{"formula": "rhombohedral MoS₂", "xc": "GFN1-xTB (tight binding)", "remark": "doubtful: it relaxed to a cell whose proportions differ from the given one's by over 8%", "isotropic shear modulus μ (Hill approximation) [GPa]": 26.10, "polycrystalline Young's modulus (Hill) [GPa]": 67.23, "second-order elastic constant C11 [GPa]": 151.0, "second-order elastic constant C12 [GPa]": 44.09, "second-order elastic constant C13 [GPa]": 12.33, "experiment": "MoS2 (phase not stated): Young's modulus 270 GPa (2D material)"}
{"formula": "PdPt₂Se₃", "sg": "Cmc2₁", "xc": "r2SCAN+rVV10", "remark": "doubtful: it includes the strain energy of another functional's geometry", "formation energy per atom [eV/atom]": -0.17}
{"formula": "GeSi₇", "sg": "Pmm2", "case": "under 4 GPa pressure", "xc": "LDA", "lowest zone-centre optic mode frequency (negative when imaginary) [cm-1]": 102.0}
{"formula": "HfMg", "sg": "P6̄m2", "xc": "WC", "D(E) averaged from about 0.2 eV below to about 0.2 eV above EF [states/eV per atom]": 0.660, "average electron speed at the Fermi level [10⁵ m/s]": 3.719}
{"formula": "Y3O4Cl", "sg": "P4/mmm", "xc": "PBE", "electron effective mass [m₀]": 0.53}
{"formula": "FeCoSi4", "sg": "R-3m", "case": "-2.4% biaxial strain in the (0001) plane", "xc": "PBE", "mean atomic volume [Å3/atom]": 12.7}
{"formula": "NbAs₂", "sg": "C2/m", "case": "initial symmetry C2/m", "xc": "PBE", "formation energy per atom [eV/atom]": -0.54}
{"formula": "rock-salt InTe", "xc": "MACE-MPA-0 (machine-learned potential)", "mean atomic volume [Å3/atom]": 31.2, "experiment": "volume 29.22 Å³/atom (diffraction)"}
{"formula": "TiTaWCo₉", "sg": "P4mm", "xc": "MACE-MPA-0 (machine-learned potential)", "incompressibility [GPa]": 224}
{"formula": "AgZr₂", "sg": "I4/mmm", "xc": "EAM (force field)", "remark": "doubtful: it relaxed to a cell whose proportions differ from the given one's by over 8%; without LO-TO splitting", "highest phonon wavenumber at q = 0 (without LO–TO splitting) [cm-1]": 178}
{"formula": "As₃Se₂S", "sg": "P3̄m1", "xc": "PBEsol", "mass density [g/cm³]": 5.745, "⟨dNN⟩ [Å]": 2.699, "lattice parameter along the a axis [Å]": 3.888, "unit-cell parameter c [Å]": 9.156, "mean bond length between the As site and its 6 nearest neighbours [Å]": 2.715}
{"formula": "Ge₁₁Sn", "sg": "Cm", "xc": "SevenNet-0 (machine-learned potential)", "lowest zone-centre optic mode frequency (negative when imaginary) [cm-1]": 40.74}
{"formula": "Pt3Hg3Sn2", "sg": "Pm", "xc": "PBE", "remark": "doubtful: it includes the strain energy of another functional's geometry", "formation energy per atom [eV/atom]": -0.14}
{"formula": "Hf3TiO8", "sg": "P-4m2", "xc": "r2SCAN+rVV10", "mean atomic volume [Å3/atom]": 10.6}
{"formula": "WC2SiO8", "sg": "P3", "xc": "rev-vdW-DF2", "D(E) averaged from about 0.4 eV below to about 0.4 eV above EF [states/eV per atom]": 0.364}
{"formula": "MoIrGe2", "sg": "P21", "xc": "rSCAN", "D(E) averaged from about 0.2 eV below to about 0.2 eV above EF [states/eV per atom]": 0.609}